Computed values

According to rVV10, TiPt3S6Te2 (space group P3m1) (remark: without LO-TO splitting) has a highest Γ-point phonon frequency of 340 cm-1.

According to PET-OMat-S (machine-learned potential), rock salt scandium monophosphide (space group Fm-3m, #225) (remark: without LO-TO splitting) has a highest Γ-point phonon frequency of 272 cm-1.

At the r2SCAN+D3(BJ)-ATM level, orthorhombic LuMgNO (space group Pmma, #51) (remark: without LO-TO splitting) shows a highest Γ-point phonon frequency of 553 cm-1.

At the SevenNet-l3i5 (machine-learned potential) level, tetragonal AlPdCaSi2 (space group I-4m2, #119) (remark: without LO-TO splitting) shows a highest Γ-point phonon frequency of 414 cm-1.

At the PBEsol level, monoclinic Al2Sc2InYN6 (space group Cm, #8) (+1.5% shear strain between [001] and [010]) (remark: without LO-TO splitting) shows a highest Γ-point phonon frequency of 666 cm-1.

At the r2SCAN level, KB3S5 (space group P1) (remark: without LO-TO splitting) shows a highest Γ-point phonon frequency of 967 cm-1.

According to PBEsol+U, trigonal V2ZrBaO8 (space group P-3m1, #164) (remark: without LO-TO splitting) has a highest Γ-point phonon frequency of 965 cm-1.

At the PET-OMat-S (machine-learned potential) level, tetragonal PdRhTi4 (space group P4/mmm, #123) (-2% biaxial strain in the (001) plane) (remark: without LO-TO splitting) shows a highest Γ-point phonon frequency of 322 cm-1.

At the r2SCAN level, tetragonal IrSc2 (space group I4/mmm, #139) (remark: without LO-TO splitting) shows a highest Γ-point phonon frequency of 276 cm-1.

According to PBEsol0, cubic nickel orthogermanate (space group Fd-3m, #227) (+1% biaxial strain in the (001) plane) (remark: without LO-TO splitting) has a highest Γ-point phonon frequency of 779 cm-1.

At the r2SCAN+rVV10 level, litharge (plumbous oxide) (+3% uniaxial strain along [001]) (remark: without LO-TO splitting) shows a highest Γ-point phonon frequency of 422 cm-1.

At the PBEsol level, hexagonal Ru3Ta (space group P6_3/mmc, #194) (remark: without LO-TO splitting) shows a highest Γ-point phonon frequency of 232 cm-1.

According to PBEsol, rhombohedral Al5In2P3As4 (space group R3m, #160) (-1.5% uniaxial strain along [0001]) (remark: without LO-TO splitting) has a highest Γ-point phonon frequency of 453 cm-1.

According to r2SCAN, InAlB2N4 (space group Pm) (remark: without LO-TO splitting) has a highest Γ-point phonon frequency of 1077 cm-1.

At the PET-OMAD-S (machine-learned potential) level, tetragonal AgScTe2 (space group P-42_1m, #113) (remark: without LO-TO splitting) shows a highest Γ-point phonon frequency of 205 cm-1.

At the PET-MAD-S 1.6 (machine-learned potential) level, Zr3CuAl3Ge2 (space group P-62m) (remark: without LO-TO splitting) shows a highest Γ-point phonon frequency of 322 cm-1.

At the PBEsol level, Hf2AlN MAX phase (space group P63/mmc) (remark: without LO-TO splitting) shows a highest Γ-point phonon frequency of 548 cm-1.

At the PET-OMat-S (machine-learned potential) level, delafossite silver indium oxide (space group R-3m, #166) (-2.4% uniaxial strain along [1-100]) (remark: without LO-TO splitting) shows a highest Γ-point phonon frequency of 566 cm-1. In the lab, unstrained AgInO2 (3-layer polytype, R-3m) shows a highest zone-centre phonon of 614 cm⁻¹ (powder, Raman).

According to r2SCAN, ReIr5 (space group Cmmm) (+3% biaxial strain in the (001) plane, other dimensions held) (remark: without LO-TO splitting) has a highest Γ-point phonon frequency of 181 cm-1.

At the PBEsol level, cristobalite-type aluminum orthophosphate (space group I-4, #82) (remark: without LO-TO splitting) shows a highest Γ-point phonon frequency of 1093 cm-1.

According to PBEsol, hexagonal GaTi3N2 (space group P6_3/mmc, #194) (remark: without LO-TO splitting) has a highest Γ-point phonon frequency of 588 cm-1.

According to r2SCAN, monoclinic Al2InSc2N5 (space group C2/m, #12) (remark: without LO-TO splitting) has a highest Γ-point phonon frequency of 727 cm-1.

According to LDA, cubic IrMnTe (space group F-43m, #216) (remark: without LO-TO splitting) has a highest Γ-point phonon frequency of 189 cm-1.

At the r2SCAN+D3(BJ) level, orthorhombic strontium trisulfide (space group Aea2, #41) (remark: without LO-TO splitting) shows a highest Γ-point phonon frequency of 484 cm-1.

At the HSE03 level, cubic FeMn2Ge (space group F-43m, #216) (remark: doubtful; without LO-TO splitting) shows a highest Γ-point phonon frequency of 215 cm-1.

According to PET-OMat-S (machine-learned potential), rhombohedral AuMgSr2 (space group R3m, #160) (remark: without LO-TO splitting) has a highest Γ-point phonon frequency of 248 cm-1.

According to LDA, cubic SnLi3 (space group Fm-3m, #225) (at 3 GPa) (remark: without LO-TO splitting) has a highest Γ-point phonon frequency of 411 cm-1.

At the PBEsol level, monoclinic AlCdAgSe3 (space group Cm, #8) (remark: without LO-TO splitting) shows a highest Γ-point phonon frequency of 377 cm-1.

According to PET-MAD-S 1.6 (machine-learned potential), PbCdSn2Se4 (space group P2/m) (+1.5% uniaxial strain along [100], other dimensions held) (remark: without LO-TO splitting) has a highest Γ-point phonon frequency of 145 cm-1.

According to r2SCAN, trigonal Cd2SrBaO2S2 (space group P3m1, #156) (remark: without LO-TO splitting) has a highest Γ-point phonon frequency of 530 cm-1.

According to r2SCAN+D3(BJ)-ATM, rhombohedral CdBa2TeO6 (space group R-3, #148) (+2.4% biaxial strain in the (0001) plane) (remark: without LO-TO splitting) has a highest Γ-point phonon frequency of 699 cm-1. In experiments on unstrained CdBa2TeO6 (Fm-3m), the highest zone-centre phonon is 745 cm⁻¹ (powder, Raman).

At the HSE06 level, monoclinic Al3In4P6Sb (space group Cm, #8) (+3% shear strain between [001] and [010]) (remark: without LO-TO splitting) shows a highest Γ-point phonon frequency of 434 cm-1.